PET-MAD-S 1.6 (machine-learned potential) run on AgZrZn2 (P4/mmm) finished: Voigt–Reuss–Hill shear modulus = 33.55 GPa, E_VRH = 90.67 GPa, C11 = 120.9 GPa, C12 = 103.0 GPa, C13 = 83.40 GPa, C33 = 132.6 GPa
SevenNet-l3i5 (machine-learned potential) run on lanthanum lutetium oxide (P-6m2) finished: Voigt–Reuss–Hill shear modulus = 35.85 GPa, E_VRH = 96.22 GPa, C11 = 139.4 GPa, C12 = 92.40 GPa, C13 = 39.27 GPa, C33 = 314.8 GPa
PET-OMAD-S (machine-learned potential) run on wurtzite ZnSe (P63mc), at 2 GPa finished: Voigt–Reuss–Hill shear modulus = 27.83 GPa, E_VRH = 73.90 GPa, C11 = 110.8 GPa, C12 = 56.95 GPa, C13 = 44.06 GPa, C33 = 131.6 GPa [expt.: ZnSe (F-43m) at ambient pressure: shear modulus = 29.1 GPa, Young's modulus = 71 GPa (polycrystal)]
PET-OMAD-S (machine-learned potential) run on V5RuGa2 (P-4m2) finished: Voigt–Reuss–Hill shear modulus = 80.90 GPa, E_VRH = 211.7 GPa, C11 = 305.2 GPa, C12 = 121.1 GPa, C13 = 117.1 GPa, C33 = 335.9 GPa
GGA-PBEsol run on RbFeF6 (R-3m) finished: Voigt–Reuss–Hill shear modulus = 6.58 GPa, E_VRH = 17.29 GPa, C11 = 26.80 GPa, C12 = 11.48 GPa, C13 = 7.05 GPa, C33 = 34.07 GPa
MACE-MPA-0 (machine-learned potential) run on Pb3Sn2HgTe6 (C2/m) finished: Voigt–Reuss–Hill shear modulus = 14.23 GPa, E_VRH = 37.70 GPa, Poisson's ratio ν_H in the Hill approximation = 0.325, longitudinal sound velocity v_l (polycrystalline) = 2.695 km s⁻¹, polycrystalline shear wave velocity = 1.373 km s⁻¹, Debye characteristic temperature from elastic data = 142.1 K
MACE-MPA-0 (machine-learned potential) run on Cs4Cd2Se3S (Cm) finished: Voigt–Reuss–Hill shear modulus = 5.94 GPa, E_VRH = 15.85 GPa, highest phonon frequency at q = 0 for the cell used in the calculation = 224.7 cm⁻¹, Cs2CdS2–Cs2CdSe2 mixing energy (Ibam endmembers as reference) = -1.252 meV per atom, Poisson's ratio ν_H in the Hill approximation = 0.333, longitudinal sound velocity v_l (polycrystalline) = 2.335 km s⁻¹
PET-OMAD-S (machine-learned potential) run on Ti6Ga2BC (C2/m) finished: Voigt–Reuss–Hill shear modulus = 87.02 GPa, E_VRH = 214.7 GPa, highest phonon frequency at q = 0 for the cell used in the calculation = 628.3 cm⁻¹, Ti3GaC–Ti3GaB mixing energy (Cmcm endmembers as reference) = 5.018 meV per atom, Poisson's ratio ν_H in the Hill approximation = 0.233, longitudinal sound velocity v_l (polycrystalline) = 6.879 km s⁻¹
GGA-PBEsol run on Cd2PbHgSTe3 (Pm) finished: Voigt–Reuss–Hill shear modulus = 5.52 GPa, E_VRH = 15.82 GPa, highest phonon frequency at q = 0 for the cell used in the calculation = 261.5 cm⁻¹, Poisson's ratio ν_H in the Hill approximation = 0.433, longitudinal sound velocity v_l (polycrystalline) = 2.728 km s⁻¹, polycrystalline shear wave velocity = 0.934 km s⁻¹
optB88-vdW run on TiMnRhSn (F-43m) finished: Voigt–Reuss–Hill shear modulus = 86.71 GPa, E_VRH = 225.2 GPa, C11 = 296.0 GPa, C12 = 131.6 GPa, C44 = 89.85 GPa, Poisson's ratio ν_H in the Hill approximation = 0.299
PET-OMat-S (machine-learned potential) run on MnCd3Te4 (P-43m) (remark: not the ground state) finished: Voigt–Reuss–Hill shear modulus = 11.80 GPa, E_VRH = 31.99 GPa, highest phonon frequency at q = 0 for the cell used in the calculation = 175.7 cm⁻¹, CdTe–MnTe mixing energy (F-43m endmembers as reference) = -17.39 meV per atom, Poisson's ratio ν_H in the Hill approximation = 0.356, longitudinal sound velocity v_l (polycrystalline) = 3.139 km s⁻¹
GGA-PBEsol run on GeSi5 (Cmc2_1) finished: Voigt–Reuss–Hill shear modulus = 45.55 GPa, E_VRH = 114.4 GPa, Poisson's ratio ν_H in the Hill approximation = 0.256, empirical Vickers hardness estimate = 6.878 GPa, longitudinal sound velocity v_l (polycrystalline) = 7.196 km s⁻¹
MACE-MPA-0 (machine-learned potential) run on Hf2N2Te (Immm) finished: Voigt–Reuss–Hill shear modulus = 39.69 GPa, E_VRH = 103.6 GPa, Poisson's ratio ν_H in the Hill approximation = 0.305, longitudinal sound velocity v_l (polycrystalline) = 3.967 km s⁻¹, polycrystalline shear wave velocity = 2.099 km s⁻¹, Debye characteristic temperature from elastic data = 262.3 K
BEEF-vdW run on Y2ScInN4 (P4/mmm) finished: Voigt–Reuss–Hill shear modulus = 110.9 GPa, E_VRH = 269.3 GPa, C11 = 286.1 GPa, C12 = 92.27 GPa, C13 = 89.53 GPa, C33 = 298.0 GPa
MACE-MPA-0 (machine-learned potential) run on SrNiAuCd (R3m) finished: Voigt–Reuss–Hill shear modulus = 19.47 GPa, E_VRH = 51.32 GPa, C11 = 89.61 GPa, C12 = 47.40 GPa, C13 = 24.12 GPa, C33 = 65.11 GPa
MACE-MPA-0+D3(BJ) (machine-learned potential) run on Ag2ThBr6 (P-31m) finished: Voigt–Reuss–Hill shear modulus = 7.10 GPa, E_VRH = 18.81 GPa, C11 = 27.41 GPa, C12 = 11.28 GPa, C13 = 11.84 GPa, C33 = 36.54 GPa
PET-OMAD-S (machine-learned potential) run on orthorhombic calcium dichloride (Pnnm) finished: Voigt–Reuss–Hill shear modulus = 11.70 GPa, E_VRH = 31.04 GPa, Poisson's ratio ν_H in the Hill approximation = 0.327, longitudinal sound velocity v_l (polycrystalline) = 4.525 km s⁻¹, polycrystalline shear wave velocity = 2.295 km s⁻¹, Debye characteristic temperature from elastic data = 253.3 K
GGA-PBEsol run on Hf5SnSe12 (F222) finished: Voigt–Reuss–Hill shear modulus = 22.03 GPa, E_VRH = 56.14 GPa, highest phonon frequency at q = 0 for the cell used in the calculation = 237.9 cm⁻¹, Poisson's ratio ν_H in the Hill approximation = 0.274, longitudinal sound velocity v_l (polycrystalline) = 3.139 km s⁻¹, polycrystalline shear wave velocity = 1.750 km s⁻¹
GGA-PBEsol run on In3Al2P2Sb3 (R3m) finished: Voigt–Reuss–Hill shear modulus = 26.44 GPa, E_VRH = 68.31 GPa, C11 = 94.12 GPa, C12 = 38.03 GPa, C13 = 31.02 GPa, C33 = 103.8 GPa
PET-OMat-S (machine-learned potential) run on Co2InB2 (Cmmm) finished: Voigt–Reuss–Hill shear modulus = 48.80 GPa, E_VRH = 133.2 GPa, highest phonon frequency at q = 0 for the cell used in the calculation = 848.5 cm⁻¹, Poisson's ratio ν_H in the Hill approximation = 0.365, longitudinal sound velocity v_l (polycrystalline) = 5.318 km s⁻¹, polycrystalline shear wave velocity = 2.455 km s⁻¹
PET-OMat-S (machine-learned potential) run on Mg2TaCu (I4/mmm) finished: Voigt–Reuss–Hill shear modulus = 47.16 GPa, E_VRH = 118.6 GPa, C11 = 132.2 GPa, C12 = 46.47 GPa, C13 = 66.40 GPa, C33 = 109.7 GPa
GGA-PBEsol run on Ga3AlPN3 (Pm) finished: Voigt–Reuss–Hill shear modulus = 81.13 GPa, E_VRH = 205.9 GPa, highest phonon frequency at q = 0 for the cell used in the calculation = 625.7 cm⁻¹, Ga3AlP4–Ga3AlN4 mixing energy (Pm endmembers as reference) = 171.7 meV per atom, Poisson's ratio ν_H in the Hill approximation = 0.269, empirical Vickers hardness estimate = 12.25 GPa
PET-OMAD-S (machine-learned potential) run on Mg3CdSe4 (P-43m) finished: Voigt–Reuss–Hill shear modulus = 12.30 GPa, E_VRH = 33.93 GPa, highest phonon frequency at q = 0 for the cell used in the calculation = 288.3 cm⁻¹, MgSe–CdSe mixing energy (F-43m endmembers as reference) = 2.000 meV per atom, Poisson's ratio ν_H in the Hill approximation = 0.379, longitudinal sound velocity v_l (polycrystalline) = 4.018 km s⁻¹
Hartree-Fock run on MgAl2Se4 (I-4) finished: Voigt–Reuss–Hill shear modulus = 24.37 GPa, E_VRH = 60.64 GPa, C11 = 59.50 GPa, C12 = 24.19 GPa, C13 = 32.04 GPa
PET-OMat-S (machine-learned potential) run on Sc5FeSe6 (P-31m) (remark: not the ground state) finished: Voigt–Reuss–Hill shear modulus = 36.25 GPa, E_VRH = 93.42 GPa, C11 = 101.9 GPa, C12 = 41.48 GPa, C13 = 66.15 GPa, C33 = 132.2 GPa
PET-MAD-S 1.6 (machine-learned potential) run on GaAlBP3 (C2221) finished: Voigt–Reuss–Hill shear modulus = 71.59 GPa, E_VRH = 173.6 GPa, Poisson's ratio ν_H in the Hill approximation = 0.212, empirical Vickers hardness estimate = 10.81 GPa, longitudinal sound velocity v_l (polycrystalline) = 7.762 km s⁻¹, polycrystalline shear wave velocity = 4.690 km s⁻¹
HSE06 run on In4HgSeTe2 (P2/m) finished: Voigt–Reuss–Hill shear modulus = 11.45 GPa, E_VRH = 31.29 GPa, Poisson's ratio ν_H in the Hill approximation = 0.366, longitudinal sound velocity v_l (polycrystalline) = 2.732 km s⁻¹, polycrystalline shear wave velocity = 1.255 km s⁻¹, Debye characteristic temperature from elastic data = 138.0 K
GGA-PBEsol run on KMg2Cd2Bi3 (R-3m) finished: Voigt–Reuss–Hill shear modulus = 12.97 GPa, E_VRH = 33.30 GPa, C11 = 53.96 GPa, C12 = 25.67 GPa, C13 = 12.29 GPa, C33 = 34.06 GPa
SevenNet-0 (machine-learned potential) run on In2Al5P3Sb4 (R3m) finished: Voigt–Reuss–Hill shear modulus = 19.46 GPa, E_VRH = 51.95 GPa, C11 = 82.50 GPa, C12 = 38.58 GPa, C13 = 35.89 GPa, C33 = 86.14 GPa
PET-OMat-S+D3(BJ) (machine-learned potential) run on Cd3Be2SeTe4 (I-4m2) finished: Voigt–Reuss–Hill shear modulus = 17.70 GPa, E_VRH = 47.42 GPa, C11 = 77.37 GPa, C12 = 26.35 GPa, C13 = 41.28 GPa, C33 = 71.92 GPa
PET-OMat-S (machine-learned potential) run on Cr2Tl (I4/mmm) finished: Voigt–Reuss–Hill shear modulus = 41.02 GPa, E_VRH = 107.4 GPa, C11 = 165.3 GPa, C12 = 65.05 GPa, C13 = 78.52 GPa, C33 = 95.49 GPa
PET-OMAD-S+D3(BJ) (machine-learned potential) run on YInN2 (I4_1/amd) finished: Voigt–Reuss–Hill shear modulus = 99.70 GPa, E_VRH = 250.1 GPa, C11 = 291.6 GPa, C12 = 78.46 GPa, C13 = 116.0 GPa, C33 = 334.9 GPa